{"formula": "WSi4C5", "sg": "R3m", "xc": "r2SCAN meta-GGA", "a [angstrom]": 3.089, "lattice parameter c [angstrom]": 39.40, "ρ [g/cc]": 5.451, "mean NN distance [angstrom]": 1.900}
{"formula": "ZrTa3C4", "sg": "C2/m", "case": "-0.8% uniaxial strain along [100]", "xc": "r2SCAN meta-GGA", "a [angstrom]": 10.53, "b [angstrom]": 3.202, "lattice parameter c [angstrom]": 5.548, "ρ [g/cc]": 12.30, "mean NN distance [angstrom]": 2.232, "min. Zr–1NN distance [angstrom]": 2.303}
{"formula": "Ca3FeNb2O9", "sg": "P-3m1", "xc": "DFT (PBEsol)", "a [angstrom]": 5.566, "lattice parameter c [angstrom]": 6.847, "ρ [g/cc]": 4.573, "mean NN distance [angstrom]": 2.107, "min. Fe–1NN distance [angstrom]": 1.981, "longest Fe–neighbour distance in the first coordination sphere [angstrom]": 1.981}
{"formula": "Sc4AsS4", "sg": "I4/m", "xc": "r2SCAN meta-GGA", "a [angstrom]": 8.363, "lattice parameter c [angstrom]": 5.227, "ρ [g/cc]": 3.479, "mean NN distance [angstrom]": 2.596}
{"formula": "TaTiAl10", "sg": "R-3", "case": "biaxial ε∥ = -1%, (11-20) plane", "xc": "r2SCAN meta-GGA", "a [angstrom]": 4.959, "lattice parameter c [angstrom]": 26.33, "ρ [g/cc]": 4.393, "mean NN distance [angstrom]": 2.720, "min. Ta–1NN distance [angstrom]": 2.741, "longest Ta–neighbour distance in the first coordination sphere [angstrom]": 2.890}
{"formula": "HfTaTeSSe2", "sg": "Pm", "case": "-1.2% biaxial strain in the (001) plane", "xc": "r²SCAN+rVV10", "a [angstrom]": 6.211, "b [angstrom]": 3.576, "lattice parameter c [angstrom]": 25.47, "ρ [g/cc]": 7.948, "mean NN distance [angstrom]": 2.597, "min. Ta–1NN distance [angstrom]": 2.487}
{"formula": "Sc4Co2NiZn", "sg": "R-3m", "case": "[1-100] axis strained uniaxially by +4.5%", "xc": "r2SCAN meta-GGA", "a [angstrom]": 4.611, "lattice parameter c [angstrom]": 21.75, "ρ [g/cc]": 5.415, "mean NN distance [angstrom]": 2.670, "min. Ni–1NN distance [angstrom]": 2.654, "longest Ni–neighbour distance in the first coordination sphere [angstrom]": 2.830}
{"formula": "Y4O3", "sg": "R-3m", "case": "at p = 4 GPa", "xc": "r2SCAN meta-GGA", "a [angstrom]": 3.422, "lattice parameter c [angstrom]": 33.45, "ρ [g/cc]": 5.928, "mean NN distance [angstrom]": 2.370, "average distance from the O site to its 6 nearest neighbors [angstrom]": 2.404}
{"formula": "Mn5B2", "sg": "C2/c", "case": "[010] axis strained uniaxially by +1%", "xc": "DFT (PBEsol)", "a [angstrom]": 11.20, "b [angstrom]": 4.416, "lattice parameter c [angstrom]": 5.205, "ρ [g/cc]": 7.709, "mean NN distance [angstrom]": 2.036, "min. Mn–1NN distance [angstrom]": 2.011}
{"formula": "Tl2SeCl4Br2", "sg": "I4/mmm", "xc": "HSE06 hybrid DFT", "a [angstrom]": 7.201, "lattice parameter c [angstrom]": 10.35, "ρ [g/cc]": 4.882, "mean NN distance [angstrom]": 2.698}
{"formula": "Cu3IrIn8", "sg": "Pm-3m", "case": "at 4.5 GPa", "xc": "r2SCAN meta-GGA", "a [angstrom]": 6.210, "ρ [g/cc]": 9.024, "mean NN distance [angstrom]": 2.686, "min. Cu–1NN distance [angstrom]": 2.684, "longest Cu–neighbour distance in the first coordination sphere [angstrom]": 2.684, "relative volume variation [%]": -4.897}
{"formula": "C6H8N2", "sg": "P21/c", "xc": "HSE06+D3", "a [angstrom]": 5.600, "b [angstrom]": 4.987, "lattice parameter c [angstrom]": 10.62, "ρ [g/cc]": 1.261, "mean NN distance [angstrom]": 1.149, "conventional unit-cell parameter β [°]": 106.3}
{"formula": "C6H18BGaO", "sg": "P21/c", "case": "at p = 2 GPa", "xc": "HSE06+D3", "a [angstrom]": 10.63, "b [angstrom]": 7.274, "lattice parameter c [angstrom]": 11.69, "ρ [g/cc]": 1.536, "mean NN distance [angstrom]": 1.153, "min. O–1NN distance [angstrom]": 1.446, "measured": "C6H18BGaO (P21/c): a = 11.531, b = 7.647, c = 12.552 Å (single crystal, 190 K, single-crystal X-ray diffraction, on the paper's own axes)"}
{"formula": "TeSe3O", "sg": "P1", "case": "-1.5% biaxial strain in the (001) plane", "xc": "DFT (PBEsol)", "a [angstrom]": 3.999, "b [angstrom]": 6.147, "lattice parameter c [angstrom]": 9.841, "ρ [g/cc]": 5.398, "mean NN distance [angstrom]": 2.250, "min. Se–1NN distance [angstrom]": 2.328}
{"formula": "In2GaAlO6", "sg": "Cm", "case": "biaxial ε∥ = +0.5%, (010) plane", "xc": "r2SCAN meta-GGA", "a [angstrom]": 12.37, "b [angstrom]": 3.187, "lattice parameter c [angstrom]": 5.978, "ρ [g/cc]": 5.991, "mean NN distance [angstrom]": 1.917, "min. O–1NN distance [angstrom]": 1.777}
{"formula": "Sc3SnO2", "sg": "P63/mmc", "xc": "r2SCAN meta-GGA", "a [angstrom]": 3.219, "lattice parameter c [angstrom]": 19.67, "ρ [g/cc]": 5.375, "mean NN distance [angstrom]": 2.372, "min. Sn–1NN distance [angstrom]": 3.010, "longest Sn–neighbour distance in the first coordination sphere [angstrom]": 3.219}